Computed values

Task: estimate the PET-MAD-S 1.6 (machine-learned potential) result for Hg2MgZnSe4 [Aem2].
Answer: mean atomic volume 27 A^3/atom

Q: What does r2SCAN give for Au3Ca2In2Pd [P3m1] (under 4 GPa)?
A: The mean density of states in a window of roughly ±0.2 eV centred on E_F is 0.447 states/eV per atom.

Q: What does HISS give for S7Sn2Zn5 [R3m]?
A: The mean atomic volume is 22 A^3/atom.

Q: What does MS-B86bl give for Ga7Ti [Fm-3m] (ε_biax = +1% in the (001) plane)?
A: The mean density of states in a window of roughly ±0.2 eV centred on E_F is 0.522 states/eV per atom.

Task: estimate the PBEsol result for MgLa2Zn3 [P4/mmm].
Answer: ΔH_f -0.2 eV/atom

Q: What does HSE06 give for Ir2Ni [Cmcm]?
A: The mean density of states in a window of roughly ±0.2 eV centred on E_F is 0.666 states/eV per atom, the shear modulus (VRH average) is 173.6 GPa, the isotropic Young's modulus in the Voigt–Reuss–Hill (VRH) scheme is 444.2 GPa, the Poisson's ratio from the Hill-averaged bulk and shear moduli is 0.279, the longitudinal acoustic velocity (polycrystalline average) is 5.462 km/s and the aggregate shear-wave velocity V_S is 3.023 km/s.

Task: estimate the PET-OMAD-S (machine-learned potential) result for CuMg2S4Sc [Amm2].
Answer: mean atomic volume 21 A^3/atom

Q: What does PET-OMat-S (machine-learned potential) give for LaYNi4Si4 [Cmmm]?
A: The min. optical phonon freq. at Γ (imag. as negative) is 104.3 cm-1.

Task: estimate the r2SCAN result for AgAlCuInS4 [I-4].
Answer: ΔH_f -0.8 eV/atom

Q: What does LAK give for MgBi2N [P63/mmc] (remark: doubtful)?
A: The mean density of states in a window of roughly ±0.2 eV centred on E_F is 0.372 states/eV per atom.

Q: What does OFR2 give for C3Ti2V2 [C2/m]?
A: The mean density of states in a window of roughly ±0.2 eV centred on E_F is 0.411 states/eV per atom.

Q: What does r2SCAN+D3(BJ)-ATM give for CaGaPd [P21/c] (ε_biax = +3% in the (100) plane)?
A: The mean density of states in a window of roughly ±0.4 eV centred on E_F is 0.378 states/eV per atom, the energy relative to the unstrained structure is 8.742 meV per atom and the average in-plane stress (σ_xx + σ_yy)/2 (tensile > 0) is 2.153 GPa.

Task: estimate the HISS+SOC result for La3Mg3Pd2Ru [P-62m].
Answer: calculated VBM–CBM gap 0.0 eV

Q: What does PBEsol give for CaLa3Rh2Si2 [P1]?
A: The calculated VBM–CBM gap is 0.0 eV.

Task: estimate the r2SCAN result for MoZn7 [Fm-3m].
Answer: mean density of states in a window of roughly ±0.2 eV centred on E_F 0.262 states/eV per atom

Task: estimate the LDA result for BiS2 [C2/m] (in the SbS2 lattice).
Answer: calculated VBM–CBM gap 0.6 eV
When BiS2 (monoclinic high-pressure phase, C2/m) is measured, the band gap is 1.1 eV (powder, UV-Vis-NIR spectroscopy).

Task: estimate the r2SCAN result for Ge3VW4 [I4/mcm].
Answer: a 9.825 Å, lattice constant c 4.891 Å, mass density 14.13 g/cm³, mean nearest-neighbour (NN) spacing 2.549 Å, min. V–1NN distance 2.445 Å and distance from V to its farthest first-shell neighbor 2.572 Å

Task: estimate the rev-vdW-DF2 result for HfPtS6V [P312].
Answer: ΔH_f -1.0 eV/atom

Task: estimate the r2SCAN result for Ir3Pd5 [Cmmm].
Answer: mean density of states in a window of roughly ±0.2 eV centred on E_F 1.229 states/eV per atom and total energy with respect to the P4/mmm structure -3.28 meV per atom

Task: estimate the GAM result for Cu4Sc3 [I4/mmm] (ε_biax = -1.6% in the (001) plane).
Answer: magnetization M 0.1 μB/atom

Q: What does HSE06 give for CoPd2 [Cmcm]?
A: The ΔH_f is -0.4 eV/atom.

Q: What does HSE06 give for Hg3MgS2Se2 [R3m] (+2% (0001) biaxial strain, out-of-plane dimension fixed)?
A: The calculated lowest direct band-gap energy E_dir is 0.440 eV.

Q: What does SevenNet-0 (machine-learned potential) give for AgNiPd4Sn2 [Pmmm]?
A: The shear modulus (VRH average) is 30.46 GPa, the isotropic Young's modulus in the Voigt–Reuss–Hill (VRH) scheme is 85.02 GPa, the Poisson's ratio from the Hill-averaged bulk and shear moduli is 0.395, the longitudinal acoustic velocity (polycrystalline average) is 4.094 km/s, the aggregate shear-wave velocity V_S is 1.703 km/s and the Debye temperature from elastic constants is 225.8 K.

Q: What does PBEsol give for Sc4SeTe3 [Cmmm] (Imma site ordering, fraction of unlike pairs = 42%)?
A: The mean density of states in a window of roughly ±0.4 eV centred on E_F is 0.611 states/eV per atom and the relative energy vs. Cmmm ordering is 0.000 meV per atom.